Relaxed structures from a DFT study of B on O's site in MgO (Fm-3m)

They can include metastable forms and reference structures, such as a clean host or a free molecule. Learned potentials proposed many of the starting structures, and made any amorphous part.

A periodic cell (BMg39O38, charge +5), relaxed in r2SCAN:
78
Lattice="-6.306 4.204 6.306 -6.306 -6.306 4.204 6.306 4.204 6.306" pbc="T T T"
O -2.016 -2.105 2.143
Mg -2.105 -0.008 2.112
O 0.229 0.192 2.286
B 1.134 1.06 3.149
O 0.288 1.915 4.003
Mg -4.182 -4.241 4.139
Mg -2.139 2.061 4.144
O -4.17 -2.16 4.226
Mg -2.103 -2.151 4.2
Mg -4.161 -0.026 4.202
O -2.08 -0.002 4.207
O -4.17 2.082 4.169
Mg -0.149 -0.212 4.385
Mg 2.362 2.288 4.421
Mg -6.464 -4.023 6.085
Mg -4.165 2.029 6.229
O -6.272 -2.084 6.266
O -2.085 -2.106 6.296
Mg -4.186 -2.036 6.292
Mg -6.251 -0.001 6.312
O -4.173 -0.005 6.294
Mg -2.096 -0.032 6.317
O 0.042 -0.003 6.322
O -6.244 2.12 6.349
O -2.036 2.119 6.31
O 2.164 2.092 6.349
O 0.021 4.144 6.295
O -4.109 4.164 6.259
Mg 2.169 4.219 6.333
O 4.286 4.174 6.324
Mg 0.062 2.08 6.371
O -4.278 -4.443 6.45
Mg -4.168 3.939 8.149
O -8.321 -2.166 8.324
Mg -6.227 -2.07 8.356
O -4.145 -2.102 8.4
Mg -2.012 -2.075 8.402
O -2.055 -0.061 8.401
Mg -8.366 -0.019 8.389
O -6.276 -0.038 8.414
Mg -4.172 -0.045 8.404
Mg 0.058 -0.038 8.398
Mg -2.029 1.874 8.394
Mg -6.27 1.974 8.43
O -4.111 2.053 8.387
O 0.004 2.132 8.405
Mg 2.179 2.077 8.431
Mg 0.237 4.185 8.395
O 2.186 4.18 8.411
Mg -8.327 -2.147 10.266
O -4.281 4.367 10.267
O -2.107 2.205 10.427
Mg -6.272 -0.057 10.516
Mg -2.101 -0.053 10.474
O -4.167 -0.03 10.5
O 0.029 -0.016 10.46
O -6.273 2.045 10.509
Mg -4.179 2.019 10.491
Mg 0.041 2.134 10.455
O 0.011 4.202 10.46
O -2.025 6.251 10.456
Mg 0.065 6.28 10.493
O -8.411 -0.115 10.601
Mg -2 4.222 10.687
O -6.299 -0.078 12.595
Mg -4.16 -0.002 12.589
O -2.086 0 12.571
Mg -8.314 0.155 12.617
Mg -6.242 2.061 12.627
O -4.171 2.13 12.553
Mg -2.102 2.127 12.59
O -2.088 4.219 12.629
Mg -4.183 4.209 12.699
Mg -2.004 6.313 12.698
O -6.25 2.068 14.682
Mg -4.167 2.07 14.655
O -4.149 4.18 14.721
Mg -6.269 2.087 16.708

A periodic cell (BMg39O38, charge +4, atomic moments summing to 0.3 μB), relaxed in r2SCAN:
78
Lattice="-6.306 4.204 6.306 -6.306 -6.306 4.204 6.306 4.204 6.306" pbc="T T T"
O -2.018 -2.096 2.131
Mg -2.114 -0.01 2.11
O 0.25 0.165 2.275
B 1.118 1.037 3.14
O 0.255 1.899 3.997
Mg -4.176 -4.244 4.135
O -4.174 -2.165 4.228
Mg -2.105 -2.168 4.201
Mg -4.174 -0.025 4.198
O -2.092 -0.02 4.202
O -4.168 2.085 4.172
Mg -2.127 2.062 4.158
Mg -0.157 -0.221 4.388
Mg 2.356 2.284 4.409
Mg -6.464 -4.021 6.092
Mg -4.162 2.04 6.241
O -6.272 -2.08 6.275
Mg -4.181 -2.052 6.298
O -2.09 -2.134 6.3
Mg -6.261 0.006 6.302
O -4.174 -0.01 6.294
Mg -2.102 -0.029 6.322
O 0.036 -0.016 6.325
O -6.243 2.121 6.343
O -2.028 2.093 6.274
O 2.158 2.092 6.342
O 0.038 4.144 6.271
Mg 2.157 4.22 6.337
O 4.286 4.184 6.331
Mg 0.059 2.073 6.358
O -4.308 -4.421 6.467
Mg -3.984 3.974 8.179
O -8.324 -2.159 8.34
Mg -6.238 -2.067 8.362
O -4.15 -2.096 8.401
Mg -2.01 -2.083 8.405
Mg -8.363 -0.014 8.39
O -6.274 -0.026 8.404
Mg -4.168 -0.032 8.4
O -2.057 -0.044 8.399
Mg 0.054 -0.03 8.398
Mg -2.021 1.944 8.392
Mg -6.248 2.014 8.423
O -4.127 2.053 8.39
O 0.027 2.107 8.403
Mg 2.164 2.081 8.424
Mg 0.154 4.183 8.392
O 2.158 4.179 8.41
Mg -8.322 -2.141 10.334
O -4.311 4.37 10.303
O -10.433 -2.136 10.458
Mg -6.27 -0.046 10.505
O -4.17 -0.029 10.499
Mg -2.101 -0.035 10.47
O 0.034 -0.015 10.465
O -6.271 2.042 10.51
Mg -4.177 2.021 10.49
Mg 0.042 2.129 10.46
O -2.097 2.154 10.463
O 0.028 4.199 10.479
O -2.018 6.276 10.489
Mg 0.067 6.288 10.503
O -8.403 -0.078 10.561
Mg -2.001 4.212 10.595
O -6.28 -0.058 12.595
Mg -4.173 -0.01 12.594
O -2.093 -0.008 12.582
Mg -8.309 0.065 12.617
Mg -6.254 2.047 12.632
O -4.175 2.127 12.557
Mg -2.105 2.132 12.586
O -2.092 4.218 12.597
Mg -4.18 4.207 12.675
Mg -2.004 6.309 12.677
O -6.248 2.077 14.69
Mg -4.16 2.075 14.666
O -4.148 4.184 14.709
Mg -6.248 2.089 16.739

A periodic cell (BMg80O79, charge +5), relaxed in r2SCAN:
160
Lattice="-4.204 8.408 8.408 -8.408 8.408 -4.204 -4.204 -8.408 8.408" pbc="T T T"
Mg -8.425 6.19 -2.099
O -6.259 6.265 -2.119
O -8.207 8.62 -1.911
O -4.211 2.094 0.008
Mg -2.151 2.107 -0.046
Mg -8.411 4.172 0
O -6.3 4.197 -0.007
Mg -4.215 4.154 0.008
Mg -6.316 6.225 -0.006
O -8.393 6.278 -0.015
Mg -8.6 8.211 0.18
Mg -8.405 2.115 2.046
O -10.454 10.505 2.045
O -4.222 0.013 2.116
Mg -2.186 0.017 2.104
O -10.494 2.102 2.099
O -6.331 2.101 2.122
Mg -4.243 2.114 2.096
O -2.134 2.116 2.101
Mg -10.503 4.204 2.094
O -8.407 4.189 2.122
Mg -6.314 4.196 2.108
O -4.224 4.229 2.087
O -10.487 6.308 2.097
Mg -8.403 6.263 2.148
O -6.31 6.35 2.061
Mg -10.525 8.412 2.142
O -8.389 8.413 2.112
Mg -10.493 12.599 2.07
Mg -6.324 8.417 2.224
Mg -8.387 10.504 2.178
Mg -8.373 -0.001 3.97
Mg -10.516 2.107 4.132
Mg -6.305 -2.088 4.213
O -4.213 -2.09 4.207
Mg -2.142 -2.146 4.204
O -10.459 -0.01 4.163
Mg -4.207 0.001 4.195
O -2.118 0.012 4.192
Mg -6.309 2.108 4.211
O -4.228 2.106 4.207
Mg -2.197 2.105 4.186
O -10.507 4.175 4.244
Mg -8.411 4.238 4.208
O -6.326 4.203 4.217
Mg -4.218 4.213 4.2
Mg -10.501 6.332 4.205
O -8.401 6.311 4.212
Mg -6.304 6.31 4.226
O -4.204 6.301 4.199
Mg -12.579 8.42 4.216
O -10.496 8.418 4.2
Mg -8.409 8.406 4.239
O -6.303 8.41 4.229
Mg -10.5 10.503 4.204
O -8.394 10.503 4.206
Mg -12.598 12.599 4.192
O -10.488 12.598 4.182
O -12.574 14.765 4.249
O -6.357 0.009 4.257
O -8.456 2.026 4.331
Mg -10.512 -0.261 6.044
Mg -12.819 2.309 6.103
Mg -6.285 -4.231 6.305
O -4.2 -4.185 6.305
Mg -8.374 -2.333 6.296
Mg -4.173 -2.103 6.301
O -6.354 -2.047 6.308
Mg -6.104 0.008 6.306
O -4.153 0.01 6.3
O -6.337 2.07 6.312
Mg -4.176 2.124 6.304
Mg -8.335 2.31 6.329
O -12.606 4.241 6.293
O -8.436 4.247 6.327
O -4.19 4.206 6.302
Mg -10.524 4.342 6.306
Mg -6.269 4.252 6.309
O -10.51 6.345 6.301
Mg -8.395 6.35 6.313
O -6.287 6.319 6.324
Mg -4.192 6.306 6.286
Mg -12.62 6.352 6.286
O -12.623 8.421 6.285
Mg -10.505 8.423 6.305
O -8.392 8.415 6.318
Mg -6.303 8.412 6.301
Mg -12.606 10.505 6.297
O -10.509 10.498 6.295
Mg -8.41 10.485 6.303
Mg -10.513 12.541 6.292
O -8.4 12.549 6.308
O -12.602 12.595 6.293
O -10.611 1.877 6.458
B -11.503 1.076 7.355
O -10.612 0.174 8.16
O -12.341 1.927 8.206
O -8.461 -1.972 8.32
O -4.192 -6.303 8.38
O -6.32 -4.185 8.403
Mg -4.202 -4.143 8.362
Mg -6.304 -2.083 8.396
O -4.205 -2.08 8.39
O -6.344 0.015 8.354
O -8.378 2.059 8.35
Mg -6.269 2.118 8.412
O -4.192 2.102 8.383
O -14.673 4.171 8.38
O -6.292 4.218 8.403
Mg -12.596 4.298 8.383
O -10.489 4.256 8.399
Mg -8.35 4.316 8.425
O -12.611 6.324 8.383
O -8.39 6.343 8.423
Mg -6.285 6.334 8.415
Mg -10.499 6.361 8.404
Mg -12.605 8.421 8.375
O -10.507 8.423 8.399
Mg -8.413 8.42 8.404
O -6.259 8.43 8.45
Mg -14.703 10.516 8.406
O -12.613 10.514 8.391
Mg -10.516 10.502 8.396
Mg -8.342 0.03 8.599
Mg -10.29 2.338 8.627
Mg -14.711 8.405 10.438
O -12.607 8.415 10.443
Mg -6.359 -4.144 10.498
Mg -8.427 -2.096 10.535
O -6.334 -2.075 10.483
O -8.449 0.023 10.535
Mg -6.282 0.012 10.535
O -10.489 2.108 10.543
O -6.311 2.101 10.496
O -12.585 4.179 10.467
O -8.407 4.21 10.498
Mg -6.299 4.197 10.509
O -14.695 6.296 10.486
Mg -12.605 6.305 10.456
O -10.523 6.33 10.522
Mg -8.413 6.326 10.516
O -6.267 6.347 10.521
Mg -10.495 8.421 10.469
Mg -8.359 2.129 10.601
Mg -10.501 4.272 10.563
Mg -14.703 6.23 12.528
Mg -6.309 -2.09 12.594
Mg -8.405 0.002 12.631
O -6.312 0.005 12.592
O -8.402 2.116 12.627
Mg -12.603 4.163 12.599
O -10.518 4.224 12.626
Mg -8.406 4.214 12.621
O -6.305 4.205 12.604
Mg -10.499 2.109 12.65
O -12.623 6.363 12.663
O -8.388 0.001 14.701
O -10.498 2.099 14.72
Mg -8.401 2.116 14.689
Mg -8.42 0.017 16.704

A periodic cell (BMg80O79, charge +4, atomic moments summing to 0.3 μB), relaxed in r2SCAN:
160
Lattice="-4.204 8.408 8.408 -8.408 8.408 -4.204 -4.204 -8.408 8.408" pbc="T T T"
Mg -8.418 6.224 -2.101
O -6.296 6.274 -2.116
O -8.207 8.603 -1.923
Mg -2.166 2.111 -0.052
O -4.227 2.104 0
Mg -8.43 4.18 -0.002
O -6.322 4.197 -0.006
Mg -4.231 4.181 0.001
Mg -6.333 6.23 -0.01
O -8.416 6.283 -0.007
Mg -8.622 8.215 0.189
O -10.48 10.508 2.047
O -4.237 0.014 2.107
Mg -2.203 0.019 2.102
O -10.521 2.107 2.089
Mg -8.425 2.115 2.064
O -6.344 2.109 2.114
Mg -4.26 2.119 2.089
O -2.151 2.116 2.096
Mg -10.525 4.207 2.09
O -8.429 4.196 2.115
Mg -6.332 4.202 2.104
O -4.24 4.228 2.089
O -10.514 6.312 2.096
O -6.335 6.353 2.061
Mg -10.556 8.415 2.142
O -8.413 8.414 2.12
Mg -10.516 12.606 2.072
Mg -8.426 6.264 2.15
Mg -6.336 8.424 2.199
Mg -8.412 10.507 2.177
Mg -8.39 0.004 4.036
Mg -10.534 2.107 4.123
Mg -6.321 -2.091 4.205
O -4.229 -2.091 4.199
Mg -2.161 -2.142 4.2
O -10.501 0 4.162
O -6.353 0.011 4.228
Mg -4.236 0.004 4.196
O -2.143 0.011 4.192
Mg -6.323 2.115 4.202
O -4.24 2.111 4.198
Mg -2.207 2.105 4.185
O -10.533 4.178 4.241
Mg -8.431 4.22 4.21
O -6.339 4.211 4.21
Mg -4.236 4.218 4.196
Mg -10.523 6.33 4.205
O -8.423 6.307 4.215
Mg -6.323 6.312 4.218
O -4.224 6.309 4.191
Mg -12.61 8.424 4.211
O -10.521 8.419 4.2
Mg -8.431 8.409 4.235
O -6.323 8.414 4.219
Mg -10.522 10.508 4.205
O -8.416 10.511 4.207
O -10.511 12.604 4.18
O -12.599 14.762 4.238
O -8.467 2.071 4.277
Mg -10.36 -0.217 6.078
Mg -12.831 2.314 6.103
Mg -6.309 -4.214 6.299
O -4.218 -4.185 6.298
Mg -8.387 -2.257 6.294
O -6.346 -2.068 6.305
Mg -4.205 -2.096 6.297
Mg -6.193 0.008 6.301
O -4.191 0.013 6.299
O -6.335 2.09 6.307
Mg -4.207 2.122 6.3
Mg -8.353 2.222 6.319
O -12.628 4.247 6.296
O -8.457 4.212 6.323
Mg -6.298 4.239 6.306
O -4.209 4.211 6.296
Mg -10.538 4.322 6.308
O -10.526 6.339 6.303
Mg -8.414 6.34 6.311
O -6.311 6.319 6.315
Mg -4.213 6.311 6.287
Mg -12.637 6.355 6.288
O -12.635 8.423 6.288
Mg -10.524 8.426 6.303
O -8.41 8.416 6.314
Mg -6.319 8.416 6.302
Mg -12.622 10.511 6.298
O -10.524 10.51 6.297
Mg -8.428 10.5 6.301
O -12.62 12.606 6.294
Mg -10.526 12.564 6.291
O -8.419 12.581 6.305
O -10.669 1.91 6.477
B -11.546 1.059 7.346
O -10.67 0.188 8.198
O -12.401 1.918 8.204
O -4.214 -6.296 8.378
O -6.33 -4.187 8.404
Mg -4.221 -4.143 8.358
Mg -6.32 -2.084 8.399
O -4.22 -2.081 8.392
O -8.469 -2.022 8.36
O -6.338 0.016 8.371
O -8.392 2.097 8.382
Mg -6.286 2.124 8.413
O -4.209 2.11 8.385
O -14.694 4.175 8.378
O -6.306 4.226 8.403
Mg -4.209 4.202 8.395
Mg -12.618 4.303 8.386
O -10.516 4.255 8.4
Mg -8.368 4.294 8.417
O -12.63 6.33 8.387
O -8.408 6.338 8.416
Mg -6.301 6.336 8.409
Mg -10.518 6.359 8.407
Mg -12.624 8.426 8.382
O -10.524 8.422 8.399
Mg -8.431 8.422 8.399
O -6.275 8.433 8.448
O -12.632 10.519 8.395
Mg -10.534 10.506 8.398
Mg -8.358 0.026 8.508
Mg -10.319 2.33 8.612
Mg -6.377 -4.141 10.497
Mg -8.444 -2.087 10.514
O -6.344 -2.076 10.49
O -8.465 0.026 10.496
Mg -6.305 0.015 10.519
O -10.517 2.115 10.537
O -6.32 2.108 10.498
O -12.609 4.178 10.463
O -8.423 4.217 10.497
Mg -6.311 4.207 10.507
O -14.72 6.301 10.485
Mg -12.626 6.314 10.473
O -10.536 6.329 10.514
Mg -8.43 6.325 10.509
O -6.281 6.355 10.517
Mg -14.728 8.409 10.452
O -12.627 8.419 10.466
Mg -10.52 8.424 10.478
Mg -8.375 2.126 10.572
Mg -10.521 4.27 10.555
Mg -14.725 6.25 12.54
Mg -6.329 -2.084 12.595
Mg -8.423 0.006 12.619
O -6.33 0.009 12.591
Mg -10.519 2.114 12.64
O -8.423 2.114 12.614
Mg -6.314 2.11 12.606
Mg -12.623 4.184 12.602
O -10.532 4.221 12.616
Mg -8.424 4.214 12.612
O -6.323 4.208 12.602
O -12.636 6.332 12.624
O -8.413 0.007 14.7
O -10.519 2.107 14.712
Mg -8.423 2.118 14.684
Mg -8.416 0.017 16.725

A periodic cell (BMg39O38, charge +4, atomic moments summing to 0.5 μB), relaxed in r2SCAN with forces of up to 0.20 eV/Å left:
78
Lattice="-6.306 4.204 6.306 -6.306 -6.306 4.204 6.306 4.204 6.306" pbc="T T T"
O -2.111 -2.129 2.102
Mg -2.131 -0.029 2.121
O 0.016 0.011 2.129
Mg -4.222 -4.234 4.034
Mg -2.134 -2.151 4.123
O -4.232 -2.155 4.194
O -2.135 -0.072 4.234
Mg -0.067 -0.079 4.212
Mg -4.219 0.027 4.166
O -4.207 2.096 4.204
Mg -2.148 2.081 4.207
O -0.038 2.072 4.179
Mg 1.886 1.889 4.429
Mg -4.429 -1.886 6.107
Mg -6.491 -4.23 6.304
O -6.346 -2.145 6.288
O -0.049 -0.055 6.3
Mg -6.377 0.044 6.281
O -4.231 0.02 6.292
Mg -2.132 0.068 6.297
O -6.361 2.117 6.265
Mg -4.223 2.093 6.286
O -2.123 2.098 6.306
Mg -0.06 2.091 6.34
O 2.078 2.086 6.336
Mg -2.122 4.151 6.257
O 4.194 4.186 6.34
Mg -6.257 4.191 6.375
O -4.206 4.225 6.355
Mg 2.092 4.176 6.402
O -2.339 -2.331 6.474
B -3.097 -3.083 7.428
O -4.062 -2.334 8.176
O -8.441 -2.115 8.388
Mg -6.413 -2.136 8.38
O -6.293 -0.061 8.367
Mg -8.416 -0.03 8.374
O -2.108 -0.002 8.394
Mg 0.037 0.031 8.381
Mg -4.213 0.054 8.377
Mg -6.332 2.064 8.403
O -4.237 2.059 8.398
Mg -2.117 2.074 8.404
O -0.023 2.083 8.405
Mg 2.08 2.08 8.405
Mg -4.222 4.026 8.416
Mg 0.026 4.145 8.412
O -2.139 4.176 8.405
O 2.089 4.171 8.427
Mg -1.849 -1.883 8.661
O -2.332 6.487 10.301
Mg -6.271 -0.038 10.442
O -6.291 -2.127 10.469
O -4.21 -0.07 10.452
O -8.444 -0.031 10.494
Mg -2.142 0.023 10.549
O 0.012 -0.028 10.539
O -6.359 2.048 10.532
Mg -4.229 2.051 10.504
O -2.134 2.068 10.501
Mg -0.064 2.072 10.469
Mg -2.131 4.099 10.494
O -4.228 4.171 10.485
O -0.052 4.216 10.5
Mg 0.083 6.297 10.494
Mg -8.183 -0.208 12.418
O -6.273 -0.025 12.6
Mg -4.203 -0.028 12.604
O -2.158 -0.033 12.618
Mg -6.221 2.066 12.604
O -4.204 2.072 12.586
Mg -2.143 2.088 12.604
Mg -4.213 4.142 12.632
O -2.132 4.228 12.557
Mg -2.131 6.3 12.696
O -6.272 2.089 14.71
Mg -4.194 2.075 14.695
O -4.21 4.181 14.668

A periodic cell (BMg39O38, charge +5), relaxed in HSE06:
78
Lattice="-6.306 4.204 6.306 -6.306 -6.306 4.204 6.306 4.204 6.306" pbc="T T T"
O -2.015 -2.105 2.145
Mg -2.098 -0.006 2.115
O 0.227 0.192 2.295
B 1.129 1.055 3.147
O 0.291 1.907 3.993
Mg -4.18 -4.243 4.145
Mg -2.133 2.059 4.144
O -4.17 -2.161 4.226
Mg -2.105 -2.154 4.201
Mg -4.159 -0.024 4.202
O -2.08 -0.004 4.21
O -4.168 2.083 4.169
Mg -0.15 -0.216 4.389
Mg 2.361 2.281 4.42
Mg -6.461 -4.018 6.085
Mg -4.161 2.03 6.229
O -6.27 -2.08 6.264
O -2.088 -2.105 6.296
Mg -4.186 -2.035 6.292
Mg -6.251 0.004 6.314
O -4.174 -0.005 6.293
Mg -2.097 -0.028 6.318
O 0.041 -0.004 6.324
O -2.033 2.123 6.311
O 2.164 2.092 6.346
O 0.02 4.145 6.295
O -4.111 4.161 6.259
Mg 2.169 4.219 6.332
O 4.287 4.173 6.323
O -6.243 2.123 6.352
Mg 0.062 2.081 6.37
O -4.288 -4.454 6.455
Mg -4.18 3.934 8.143
O -8.32 -2.166 8.323
Mg -6.228 -2.074 8.353
O -4.147 -2.106 8.399
Mg -2.013 -2.079 8.401
O -2.056 -0.063 8.402
Mg -8.364 -0.019 8.391
O -6.274 -0.038 8.415
Mg -4.171 -0.047 8.404
Mg 0.059 -0.036 8.399
Mg -2.029 1.872 8.394
Mg -6.269 1.979 8.434
O -4.109 2.055 8.384
O 0.002 2.137 8.406
Mg 2.178 2.076 8.429
Mg 0.242 4.186 8.394
O 2.19 4.18 8.41
Mg -8.327 -2.147 10.263
O -4.293 4.368 10.26
O -2.106 2.211 10.422
Mg -6.27 -0.055 10.515
Mg -2.102 -0.053 10.474
O -4.166 -0.028 10.5
O 0.027 -0.016 10.462
O -6.273 2.044 10.511
Mg -4.177 2.023 10.488
Mg 0.041 2.137 10.454
O 0.011 4.204 10.459
O -2.026 6.245 10.452
Mg 0.066 6.282 10.495
O -8.409 -0.12 10.611
Mg -1.999 4.222 10.685
O -6.301 -0.079 12.595
Mg -4.16 -0.001 12.589
O -2.086 0.003 12.57
Mg -8.31 0.156 12.621
Mg -6.241 2.061 12.627
O -4.172 2.131 12.553
Mg -2.103 2.128 12.589
O -2.089 4.22 12.627
Mg -4.184 4.21 12.697
Mg -2.004 6.313 12.701
O -6.25 2.069 14.68
Mg -4.167 2.07 14.656
O -4.148 4.18 14.723
Mg -6.271 2.088 16.705

A periodic cell (BMg39O38, charge +4, net moment 1 μB), relaxed in HSE06:
78
Lattice="-6.306 4.204 6.306 -6.306 -6.306 4.204 6.306 4.204 6.306" pbc="T T T"
O -2.018 -2.096 2.129
Mg -2.118 -0.01 2.11
O 0.253 0.17 2.282
B 1.115 1.035 3.139
O 0.26 1.892 3.99
Mg -4.176 -4.245 4.134
O -4.173 -2.164 4.228
Mg -2.106 -2.168 4.2
Mg -4.171 -0.025 4.199
O -2.087 -0.02 4.202
O -4.167 2.084 4.173
Mg -2.129 2.061 4.158
Mg -0.155 -0.219 4.388
Mg 2.353 2.28 4.404
Mg -6.463 -4.022 6.094
Mg -4.162 2.039 6.242
O -6.271 -2.084 6.275
O -2.089 -2.138 6.299
Mg -4.181 -2.049 6.298
Mg -6.258 0.004 6.303
O -4.171 -0.011 6.294
Mg -2.1 -0.03 6.321
O 0.037 -0.015 6.322
O -6.244 2.12 6.343
O -2.028 2.091 6.275
O 2.158 2.094 6.337
O 0.038 4.145 6.271
O -4.128 4.168 6.257
Mg 2.156 4.22 6.333
O 4.286 4.184 6.33
Mg 0.058 2.075 6.363
O -4.318 -4.43 6.472
Mg -4 3.971 8.178
O -8.324 -2.159 8.346
Mg -6.236 -2.064 8.362
O -4.149 -2.1 8.401
Mg -2.011 -2.08 8.404
Mg -8.362 -0.013 8.388
O -6.273 -0.026 8.405
Mg -4.167 -0.033 8.401
O -2.056 -0.04 8.399
Mg 0.053 -0.031 8.399
Mg -2.022 1.944 8.395
Mg -6.249 2.009 8.424
O -4.128 2.055 8.389
O 0.027 2.108 8.404
Mg 2.165 2.08 8.422
Mg 0.159 4.184 8.392
O 2.157 4.179 8.409
Mg -8.322 -2.143 10.334
O -4.32 4.375 10.295
Mg -6.271 -0.046 10.507
O -4.169 -0.028 10.499
Mg -2.101 -0.037 10.472
O 0.033 -0.015 10.469
O -6.271 2.047 10.51
Mg -4.175 2.021 10.489
Mg 0.043 2.13 10.459
O -2.097 2.156 10.466
O 0.029 4.199 10.48
O -2.023 6.277 10.487
Mg 0.065 6.286 10.501
O -8.403 -0.077 10.559
Mg -1.996 4.213 10.599
O -6.278 -0.055 12.595
Mg -4.17 -0.008 12.594
O -2.089 -0.008 12.582
Mg -8.305 0.068 12.615
Mg -6.249 2.05 12.632
O -4.173 2.129 12.558
Mg -2.105 2.131 12.59
O -2.09 4.217 12.594
Mg -4.18 4.209 12.678
Mg -2.004 6.311 12.677
O -6.25 2.076 14.69
Mg -4.162 2.074 14.668
O -4.147 4.184 14.71
Mg -6.25 2.089 16.734

A periodic cell (BMg39O38, charge +5), relaxed in DD-RSH-CAM:
78
Lattice="-6.306 4.204 6.306 -6.306 -6.306 4.204 6.306 4.204 6.306" pbc="T T T"
O -2.015 -2.107 2.146
Mg -2.103 -0.006 2.116
O 0.225 0.201 2.303
B 1.125 1.058 3.147
O 0.297 1.909 3.987
Mg -4.179 -4.245 4.141
Mg -2.143 2.06 4.141
O -4.167 -2.159 4.225
Mg -2.104 -2.151 4.202
Mg -4.154 -0.022 4.203
O -2.077 -0.001 4.21
O -4.169 2.083 4.168
Mg -0.145 -0.21 4.387
Mg 2.357 2.278 4.416
Mg -6.457 -4.019 6.084
Mg -4.163 2.029 6.229
O -6.269 -2.081 6.263
O -2.088 -2.101 6.296
Mg -4.187 -2.025 6.29
Mg -6.247 0.002 6.315
O -4.172 -0.003 6.293
Mg -2.095 -0.027 6.317
O 0.042 -0.003 6.324
O -2.034 2.123 6.313
O 2.166 2.093 6.346
O 0.02 4.146 6.298
O -4.114 4.158 6.259
Mg 2.17 4.216 6.331
O 4.288 4.17 6.323
O -6.247 2.12 6.352
Mg 0.06 2.084 6.385
O -4.303 -4.461 6.454
Mg -4.21 3.933 8.141
O -8.321 -2.166 8.321
Mg -6.225 -2.068 8.351
O -4.145 -2.106 8.4
Mg -2.017 -2.077 8.397
O -2.056 -0.066 8.402
Mg -8.365 -0.021 8.387
O -6.273 -0.041 8.415
Mg -4.169 -0.047 8.407
Mg 0.058 -0.038 8.401
Mg -2.032 1.859 8.399
Mg -6.274 1.961 8.437
O -4.112 2.056 8.385
O 0.001 2.138 8.408
Mg 2.182 2.075 8.431
Mg 0.26 4.186 8.396
O 2.195 4.18 8.41
Mg -8.327 -2.148 10.251
O -4.307 4.377 10.255
O -2.107 2.217 10.423
O -2.029 6.243 10.447
Mg -6.269 -0.056 10.519
Mg -2.1 -0.062 10.475
O -4.162 -0.031 10.5
O 0.025 -0.019 10.461
O -6.273 2.047 10.511
Mg -4.175 2.019 10.487
Mg 0.042 2.138 10.451
O 0.015 4.204 10.459
Mg 0.064 6.279 10.489
O -8.409 -0.12 10.611
Mg -1.987 4.223 10.702
O -6.295 -0.078 12.595
Mg -4.155 0 12.587
O -2.083 0.003 12.568
Mg -8.299 0.172 12.618
Mg -6.235 2.066 12.625
O -4.17 2.131 12.555
Mg -2.103 2.127 12.591
O -2.088 4.219 12.632
Mg -4.185 4.213 12.709
Mg -2.004 6.314 12.705
O -6.253 2.067 14.677
Mg -4.17 2.068 14.658
O -4.149 4.18 14.724
Mg -6.276 2.084 16.69

A periodic cell (BMg39O38, charge +4, net moment 1 μB), relaxed in DD-RSH-CAM:
78
Lattice="-6.306 4.204 6.306 -6.306 -6.306 4.204 6.306 4.204 6.306" pbc="T T T"
O -2.017 -2.097 2.129
Mg -2.123 -0.01 2.111
O 0.257 0.179 2.29
B 1.113 1.039 3.142
O 0.264 1.891 3.984
Mg -4.176 -4.245 4.129
O -4.172 -2.163 4.227
Mg -2.106 -2.167 4.201
Mg -4.167 -0.025 4.2
O -2.085 -0.02 4.201
O -4.17 2.083 4.173
Mg -2.138 2.06 4.155
Mg -0.15 -0.216 4.386
Mg 2.351 2.277 4.404
Mg -6.458 -4.022 6.094
Mg -4.163 2.04 6.241
O -6.27 -2.084 6.274
O -2.09 -2.135 6.3
Mg -4.181 -2.039 6.298
Mg -6.256 0.002 6.304
O -4.171 -0.008 6.293
Mg -2.098 -0.028 6.32
O 0.037 -0.016 6.322
O -6.246 2.119 6.344
O -2.026 2.09 6.272
O 2.159 2.094 6.337
O 0.037 4.146 6.271
O -4.131 4.168 6.255
Mg 2.155 4.218 6.332
O 4.288 4.183 6.331
Mg 0.057 2.077 6.373
O -4.328 -4.434 6.479
Mg -4.032 3.97 8.175
O -8.324 -2.158 8.342
Mg -6.235 -2.057 8.36
O -4.149 -2.102 8.403
Mg -2.013 -2.081 8.4
Mg -8.363 -0.014 8.387
O -6.273 -0.027 8.404
Mg -4.165 -0.035 8.402
O -2.056 -0.044 8.399
Mg 0.052 -0.032 8.4
Mg -2.026 1.933 8.398
Mg -6.251 1.997 8.426
O -4.129 2.053 8.388
O 0.027 2.107 8.406
Mg 2.167 2.08 8.421
Mg 0.175 4.184 8.393
O 2.161 4.179 8.409
Mg -8.323 -2.144 10.322
O -4.331 4.384 10.291
Mg -6.27 -0.045 10.508
O -4.167 -0.031 10.499
Mg -2.1 -0.042 10.472
O 0.031 -0.017 10.468
O -6.271 2.047 10.51
Mg -4.174 2.014 10.488
Mg 0.044 2.129 10.458
O -2.098 2.157 10.466
O 0.033 4.199 10.48
O -2.023 6.277 10.488
Mg 0.064 6.286 10.499
O -8.403 -0.075 10.559
Mg -1.987 4.214 10.613
O -6.275 -0.055 12.595
Mg -4.167 -0.007 12.592
O -2.087 -0.008 12.581
Mg -8.296 0.082 12.616
Mg -6.245 2.053 12.631
O -4.172 2.128 12.558
Mg -2.105 2.131 12.589
O -2.09 4.215 12.598
Mg -4.181 4.211 12.688
Mg -2.004 6.311 12.68
O -6.25 2.076 14.688
Mg -4.162 2.073 14.668
O -4.149 4.184 14.711
Mg -6.252 2.088 16.722
